According to r²SCAN, Ba₂FeH₆ (Fm-3m, no. 225) has a ρ_calc of 4.62 g/cc, an E_hull (compound itself excluded from the hull) of -119 meV/atom and an E_coh of 3.07 eV/atom. At the GGA-PBEsol level, BaCu₄Se₃ (Cmcm, no. 63) shows a cell volume per atom of 19.2 A^3/atom. At the r²SCAN level, LiMgPt₂ (Fm-3m, no. 225) shows a ρ_calc of 12.41 g/cc, an E_hull (compound itself excluded from the hull) of 48 meV/atom, an E_coh of 4.39 eV/atom and an electronic DOS g(EF) of 0.25 per eV per atom. According to HSE, ZnBe₃Te₄ (P-43m, no. 215) has a calculated band gap Eg of 2.71 eV. At the r2SCAN+rVV10 level, BaPb₂S₃ (Imm2, no. 44) shows a magnetization M of 0.00 Bohr magnetons per atom. According to r2SCAN+rVV10, Na₅Ba₂O (P-3m1, no. 164) has a ρ_calc of 2.31 g/cc, an E_hull (compound itself excluded from the hull) of 77 meV/atom, an E_coh of 2.26 eV/atom and an electronic DOS g(EF) of 0.61 per eV per atom. According to r²SCAN, Rb3GaTe3 (P63/m) has an enthalpy of formation of -1.01 eV/atom. According to r2SCAN+rVV10, TlBaI₃ (P4/nmm, no. 129) has a ρ_calc of 5.58 g/cc, an E_hull (compound itself excluded from the hull) of 35 meV/atom and an E_coh of 3.30 eV/atom. According to r²SCAN, Tc₆RuRh (P3m1, no. 156) has a calculated band gap Eg of 0.00 eV. At the r²SCAN level, Li₃Pd₂H (P-3m1, no. 164) shows a cell volume per atom of 11.8 A^3/atom. At the r2SCAN, of the electrons alone, at long wavelengths level, YPtSb (F-43m) shows a n of 4.230 and a linear birefringence of 0.000. At the GGA-PBEsol level, Li7Zn5Ge3 (P-43m) (wavelength: 633, thickness: 10) shows a minimum plasma energy over polarizations of 4.85 eV, an intermediate principal plasma energy normalized to the largest of 1, a reflectance R at λ = 633 nm of 28 %, a plasmonic figure of merit −ε′/ε″ at 633 nm of 0.00, a perceptual lightness L* of 62 and an a* value of 1. According to derived from HSE06 and from r2SCAN's bands fitted to HSE06's (with spin-orbit coupling), ZnBe₂S₃ (Pmn2₁, no. 31) (temperature: 300, bands: hse06, carriers: holes, doping: 19) has a calculated Eg (with SOC) of 3.67 eV. According to GGA-PBEsol, B1 ThSb has a phonon-limited resistivity along the most conductive direction at 300 K of 18.59 micro-ohm cm, a ratio of the largest to the smallest principal resistivity of 1.00, a phonon-limited electrical resistivity at 77 K from the Ziman formula of 3.92 micro-ohm cm, a relative temperature coefficient of the electron-phonon resistivity, d(ln ρ)/dT, at 300 K of 0.34 % per K, a Drude transport lifetime τtr at T = 300 K of 11.6 fs and a PBEsol plasma energy of 4.77 eV. At the r²SCAN level, LiRu₂Sn (Fm-3m, no. 225) shows a largest local moment of 0.68 μ_B, a spontaneous magnetization of 0.28 T, a magnitude of the spin polarisation P at the Fermi energy of 65 % and an energy of the lowest non-ferromagnetic order relative to the ferromagnetic state of 8.8 meV per magnetic atom. At the r²SCAN level, SrCa2C3S (P21/m) (no spin) shows an enthalpy of formation of -0.80 eV/atom. At the r²SCAN level, Na2SiO3 (Cmc21) shows an effective mass of electrons of 0.49 m_0. According to r²SCAN, Mn₃SbN (P-4m2, no. 115) has a transport spin polarisation Pt of 0.0 %, a smallest principal plasma frequency of 1.57 eV, a maximum plasma frequency over all directions of 2.40 eV, a product of bulk resistivity and electron mean free path of 46.3 10⁻¹⁶ Ω m², a ρ0λ along the optimal transport axis of 39.5 10⁻¹⁶ Ω m² and a resistivity × electron MFP, worst axis of 70.7 10⁻¹⁶ Ω m². At the HSE level, NaSeCN (R3m, no. 160) shows a calculated band gap Eg of 4.14 eV. According to r²SCAN, Ge₂SiO₆ (C2, no. 5) has a ρ_calc of 3.76 g/cc, an E_hull (compound itself excluded from the hull) of 48 meV/atom and an E_coh of 5.45 eV/atom. According to r²SCAN, CaTeO₃ (Pnma, no. 62) has a m*_DOS,e of 4.95 m_0, a smallest principal value of the conduction-band effective mass tensor of 0.85 m_0, an electron effective mass in the heaviest direction of 4.59 m_0, a splitting between the lowest and next conduction bands at the conduction band minimum of 0.28 eV, a hole density-of-states effective mass of 2.11 m_0 and a smallest principal effective mass of holes of 0.95 m_0. According to r2SCAN+rVV10, ZnAu₂Cl₄ (P4₂/nnm, no. 134) has a cell volume per atom of 25.0 A^3/atom. In experiments on Li2ZnGeSe4 (Pc), the band gap is 2.5 eV (powder, diffuse reflectance). At the r2SCAN+rVV10 level, wurtz-kesterite Li₂ZnGeSe₄ shows a calculated minimum vertical gap between the valence and conduction bands of 2.42 eV. At the r²SCAN level, UOBr₄ (I4/m, no. 87) (temperature: 600, doping: 20) shows a ratio of best-axis to polycrystalline power factor (p-type) of 1.35.